{"formula": "Fe3Ga2Al", "sg": "P4/mmm", "xc": "PBEsol", "c13 [GPa]": 158.9, "c33 [GPa]": 269.9, "c44 [GPa]": 143.9, "maximum site-projected spin moment [μB]": 0.906, "νH": 0.284, "speed of sound (longitudinal, polycrystalline) [km/s]": 6.379}
{"formula": "zinc-blende BAs", "xc": "GW (G0W0 from PBEsol)", "calculated direct gap Eg,dir [eV]": 4.108, "experiment": "smallest direct gap 4.12 eV (zinc blende, 300 K, spectroscopic ellipsometry)"}